DFT results

| formula | symmetry | system | theory | calculated energy gap [eV] | experiment |
|---|---|---|---|---|---|
| orthorhombic Ge1 Hf2 O8 Ti1 | Cmm2, No. 35 | fixed Hf$_2$ZrTiO$_8$ cell | MVS | 2.62 | - |
| monoclinic C1 N4 Rb4 Si1 | C2/m, No. 12 | - | PBEsol | 1.14 | - |
| Te2O2SeS | Pm | - | HSE06+D3(BJ) | 2.04 | - |
| beta-indium(II) selenide | - | uniaxially strained by -1% along [1$\bar{1}$00] | DD-r²SCANH | 1.71 | unstrained InSe (P63/mmc): band gap = 1.34 eV (12 K, photoluminescence) |
| monoclinic ordered Cd$_{0.75}$Zn$_{0.25}$S$_{0.75}$Se$_{0.25}$ | Pm, No. 6 | - | LDA | 0.89 | - |
| monoclinic Cl2 Hf1 I4 Rb2 | C2/m, No. 12 | - | B3LYP | 3.49 | - |
| monoclinic ordered Y$_2$Hf$_{0.5}$Zr$_{0.5}$Zn$_3$ | C2/m, No. 12 | - | vdW-DF-cx | 0.00 | - |
| fluorite-type LuH2 | Fm-3m | +4.5% shear strain between [001] and [110] | HISS | 0.00 | unstrained LuH2 (cubic fluorite, Fm-3m): band gap = 0 eV (metallic, no gap) |
| tetragonal Ag1 Ba1 Ga1 Ge2 | I$\bar{4}$m2, No. 119 | - | r²SCAN+SOC | 0.00 | - |
| tetragonal As1 Ni5 Si1 | P4/mmm, No. 123 | uniaxially strained by -1% along [001] | r²SCAN | 0.00 | - |
| orthorhombic F7 In1 Lu2 | Cmmm, No. 65 | - | HSE06 | 5.12 | - |
| orthorhombic dizinc titanate (Zn$_2$TiO$_4$) | Imma, No. 74 | - | mBJ | 2.40 | Zn2TiO4 (cubic inverse spinel, Fd-3m): optical gap = 3.44 eV (direct Tauc plot, phase assigned within multiphase powder, diffuse reflectance Tauc plot) |
| orthorhombic Ag2 Mg1 S4 Si1 | Pmn2$_1$, No. 31 | - | r²SCAN | 2.15 | - |
| CaMgPd2Ga2 | P-3m1 | - | r²SCAN | 0.00 | - |
| rhombohedral dibismuth tritelluride | R$\bar{3}$m, No. 166 | uniaxial strain ∥ [11$\bar{2}$0]: +3%, transverse dimensions constant | HSE06+D3(BJ) | 0.52 | unstrained Bi2Te3 (R-3m): band gap = 0.14 eV (300 K, optical absorption) |
| orthorhombic ordered In$_{0.25}$Al$_{0.75}$P | Pmm2, No. 25 | - | HISS | 2.45 | - |